First-principles data

SrCu$_2$Si (space group R$\bar{3}$m), (10$\bar{1}$4) surface plane | r²SCAN | work function 3.19 eV
HfTaB$_2$N (space group R3m), spin-orbit: if heavy | the Boltzmann equation for a metal (r2SCAN, scaled by Ziman's formula, with PBEsol's spin-orbit correction) | phonon-limited resistivity at 77 K by Ziman's formula in r2SCAN, with any correction for spin-orbit coupling 2.11 μΩ cm
As$_2$SeS$_2$ (space group P2$_1$) | r2SCAN+rVV10 | volume 25.4 Å³/atom
Td-molybdenum ditelluride | r2SCAN+rVV10 | formation energy -0.29 eV/atom; vs observed: MoTe2 (P21/m): formation enthalpy -84 kJ/mol (powder, 298.15 K, quoted from O'Hare and Hope)
Rb$_2$Li$_2$HgCdS$_4$ (space group P$\bar{4}$m2) | r²SCAN | density 4.25 g/cm³ | energy above competing phases 3 meV/atom | cohesive energy 2.93 eV/atom
rock-salt TiC (space group Fm-3m) | r²SCAN | phonon-limited resistivity at 300 K along the best direction in r2SCAN 11.70 μΩ cm | ratio of the highest to the lowest resistivity by direction in r2SCAN 1.00 | phonon-limited resistivity at 77 K by Ziman's formula in r2SCAN 0.40 μΩ cm | rise of the phonon-limited resistivity with temperature at 300 K in r2SCAN 0.557 % per K | Drude lifetime of the electrons at 300 K in r2SCAN 28.7 fs | plasma energy in r2SCAN 3.82 eV
GeRe$_2$O$_6$ (space group P$\bar{3}$1m) | r2SCANh | computed band gap 1.13 eV
Li$_8$NiPd$_3$Si$_4$ (space group P$\bar{4}$3m) | r²SCAN | formation energy -0.49 eV/atom
TiMo$_2$C$_3$ (space group P6$_3$/mmc) | GGA-PBEsol | phonon-limited resistivity at 300 K 23.0 μΩ cm
TiTaO$_4$ (space group Cmm2), double counting: fixed, bands: r2scan, kelvin: 600, wavelength: 5000 | r2SCAN+DMFT at 600 K with no U on the anions and a fixed double counting | paramagnet's gap in DMFT's optics 0.0 eV | reflectance at 5000 nm by DMFT 70 % | absorption coefficient at 5000 nm by DMFT 12.9 per μm | weight of the conductivity under 0.5 eV by DMFT, as a share of the bands' 57 % | solar absorptance of a metal's flat surface by DMFT 80 % | daylight transmittance of a metal's 10 nm film by DMFT 85 %
PbTiO3 (space group R3m) | r2SCANh | computed least direct gap 3.46 eV | computed band gap with spin-orbit coupling 3.30 eV | density 8.09 g/cm³ | energy above competing phases 13 meV/atom; vs observed: PbTiO3 (perovskite, P4mm): density 8.014 g/cm³ (from unit-cell volume)
ZnInGaGeAs$_4$ (space group I$\bar{4}$), (102) surface plane | r²SCAN | surface energy 0.68 J/m2
KBaYMoO$_6$ (space group F$\bar{4}$3m), temperature: 300 | r²SCAN | lattice thermal conductivity in its best direction at 300 K by the Boltzmann equation in r2SCAN 3.06 W/(m K) | mean lattice thermal conductivity with one isotope of each element at 300 K by the Boltzmann equation in r2SCAN 3.08 W/(m K) | share of the heat-carrying phonons' scattering that is by four-phonon collisions at 300 K by the Boltzmann equation in r2SCAN 20.1 % | free path beyond which half of the heat is carried at 300 K by the Boltzmann equation in r2SCAN 4.8 nm | lattice thermal conductivity along a at 300 K by the Boltzmann equation in r2SCAN 3.06 W/(m K) | lattice thermal conductivity along b at 300 K by the Boltzmann equation in r2SCAN 3.06 W/(m K)
Bi4TaV3O16 (space group C2) | r2SCAN+U | formation energy -2.15 eV/atom
Mg$_2$AlSbN$_4$ (space group I$\bar{4}$), temperature: 300, mass of: Al, mass: 69.7 | Boltzmann equation in r2SCAN, with Al's mass set to 69.7 | share of the lattice thermal conductivity that is tunnelling between modes at 300 K by the Boltzmann equation in r2SCAN, with one element's mass changed 0.16 % | share of the heat-carrying phonons' scattering that is by four-phonon collisions at 300 K by the Boltzmann equation in r2SCAN, with one element's mass changed 1.8 % | free path beyond which half of the heat is carried at 300 K by the Boltzmann equation in r2SCAN, with one element's mass changed 255.6 nm | lattice thermal conductivity along a at 300 K by the Boltzmann equation in r2SCAN, with one element's mass changed 53.26 W/(m K) | lattice thermal conductivity along b at 300 K by the Boltzmann equation in r2SCAN, with one element's mass changed 53.26 W/(m K) | lattice thermal conductivity along c at 300 K by the Boltzmann equation in r2SCAN, with one element's mass changed 56.79 W/(m K)
Mg2Mo3O8 (space group P63mc) | PBE0 | computed band gap 3.81 eV
NaAs (space group Immm) | r²SCAN | net magnetic moment 0.00 μB/atom
Sc2Al5Si (space group P4/mmm) | r2SCAN+rVV10 | formation energy -0.43 eV/atom
ordered Ga$_{0.5}$Al$_{0.5}$F$_3$ (space group Imma) | DD-r2SCANH with spin-orbit coupling | excess of the least direct gap over the band gap by DD-r2SCANH 0.15 eV
L12 Ni$_3$Pt | r²SCAN | net magnetic moment 0.72 μB/atom; vs observed: saturation moment per atom 0.415 μB (Cu3Au type, 0 K, ordered state)
YN (space group P63/mmc), temperature: 300 | Boltzmann equation in the hybrid HSE06 | mean lattice thermal conductivity in HSE06 at 300 K 45.7 W/(m K) | lattice thermal conductivity in its worst direction at 300 K by the Boltzmann equation in HSE06 33.81 W/(m K) | ratio of the best direction's lattice thermal conductivity to the worst's at 300 K by the Boltzmann equation in HSE06 2.05 | mean width of the phonons, as a share of their frequency, at 300 K by the Boltzmann equation in HSE06 1.40 % | share of the lattice thermal conductivity that is tunnelling between modes at 300 K by the Boltzmann equation in HSE06 0.25 %
LiMgScWN$_4$ (space group Pc) | r²SCAN | largest coupling of a longitudinal thickness vibration 27.1 % | largest longitudinal piezoelectric strain coefficient 29.8 pC/N | largest longitudinal piezoelectric stress coefficient 2.72 C/m² | largest transverse coefficient e31,f of a clamped film 1.69 C/m² | largest longitudinal piezoelectric voltage coefficient 131.8 mV m/N | largest harvesting figure e31,f²/ε 23.0 GPa
2H-CuAlO2 (space group P63/mmc) | r2SCAN+U, harmonic | lowest optical phonon at Γ (negative if imaginary) by r2SCAN+U 71 cm⁻¹ | highest phonon at Γ without the LO shift by r2SCAN+U 861 cm⁻¹ | lowest phonon among the waves that double the cell (negative if imaginary) by r2SCAN+U 39 cm⁻¹ | most imaginary phonon (negative, or 0 if there is none) by r2SCAN+U 0 cm⁻¹ | top of the phonon spectrum by r2SCAN+U 880 cm⁻¹ | mean phonon frequency by r2SCAN+U 418 cm⁻¹; vs observed: CuAlO2 (delafossite, R-3m): highest zone-centre phonon 767 cm⁻¹ (powder, Raman spectroscopy)
Sn4Se3S (space group Pm) | HSE | computed band gap 0.99 eV; vs observed: Sn4Se3S (alloy, Pnma): band gap 0.99 eV (77 K)